Formula, Symmetry, System, Method, Theoretical band gap [eV], experimental value
Sn2TiO4, P4_2/mbc, -, DFT-HSE06, 1.97, "optical gap = 1.5 eV (roughly, the onset of the photovoltage, at an unstated temperature, by surface photovoltage spectroscopy, on a powder)"
Pb2SeTe, Fd-3m, -, DFT-HSE06, 1.00, "PbSe0.5Te0.5 (alloy, Fm-3m): band gap = 0.3 eV (300 K, optical gap)"
MgMn2O8, P-3m1, -, rVV10, 1.39, -
ordered In0.5Sc0.5N, P-3m1, "P-3m1 site ordering, fraction of unlike pairs = 50%", revM06, 3.71, -